| Crystal | Space group | Theory | Result | observed |
|---|---|---|---|---|
| PuHo₃Cs₃S₈ | R3̄m | r2SCAN+rVV10 | density-of-states mass of conduction electrons 6.1 m₀; effective density of states in the conduction band at room temperature 3.8e+20 cm^-3; E(next same-spin CB) − E(lowest CB) 0.09 eV; energy of the opposite-spin conduction band minimum above the CBM 1.14 eV; mh* 1.9 m₀; hole DOS effective mass 2.0 m₀ | - |
| Zn₃Mg₂Sr₂ | C2/m | r²SCAN | unscreened Drude plasma energy 4.13 eV; unscreened plasma energy (minimum over polarisation directions) 3.42 eV; lowest bulk plasmon energy 9.75 eV; Q_LSP (−ε′/ε″) at 633 nm 1.1; solar absorptivity of the opaque material 29 %; T_lum (film thickness 10 nm) 31 % | - |
| BaHf(BO3)2 | R-3c | r²SCAN | average volume per atom 13 Å³/atom | BaHf(BO3)2 (R3c): volume 13.00 Å³/atom (295 K, diffraction) |
| GaNi₂Ca₂C | Immm | r²SCAN | incompressibility 83 GPa | - |
| TiNa₃F₈ | Cmcm | r2SCAN shifted to the HSE06 gap | energy at which direct absorption first reaches 1 per micrometre 4.39 eV; calculated offset of the absorption onset above the band gap 0.00 eV; energy at which direct absorption first reaches 10 per micrometre 5.22 eV; direct optical absorption coefficient α at λ = 589 nm 0.00 per μm; ideal solar cell efficiency η (thickness L = 0.5 μm, direct absorption) 0.0 % | - |
| PbLa3VO8 | Cmcm | r2SCAN + spin-orbit coupling | spin-splitting energy ΔE (VB) 0.00 meV; linear-in-k valence-band spin-splitting parameter 0.00 eV Å; conduction-band spin splitting 0.00 meV; spin-splitting coefficient α for conduction electrons 0.00 eV Å | - |
| AlGa₂Ta₅ | I4/mcm | r²SCAN | lightness in the CIE L*a*b* color space 76; a* 2; b* 0.00; chroma in the CIE L*a*b* colour space 2 | - |
| La4GaPS2 | P2/m | r2SCAN+rVV10 | ε2^inter(3 eV) 6.0; ε2^inter(5 eV) 6.1 | - |
| Sr₄SiAt₄ | C2/m | r2SCAN+rVV10 | heat of formation -1.3 eV atom⁻¹ | - |
| CoP4 | P21/c | r²SCAN | EFG Vzz (Co) -2.78 ×10²¹ V/m²; EFG asymmetry parameter η at the Co site 0.19; magnitude of CQ(Co) 28.2 MHz; highest Co NQR frequency 6.03 MHz | - |
| AgTiO₅As | C2/c | r²SCAN | EFG Vzz (As) -1.32 ×10²¹ V/m²; EFG asymmetry parameter η at the As site 0.74; magnitude of CQ(As) 9.90 MHz; highest As NQR frequency 5.38 MHz | - |
| In₃Rh₂Ca₂ | C2/m | r²SCAN | wavelength of the dip in R(λ) 480 nm; reflectance at the dip minimum 46 % | - |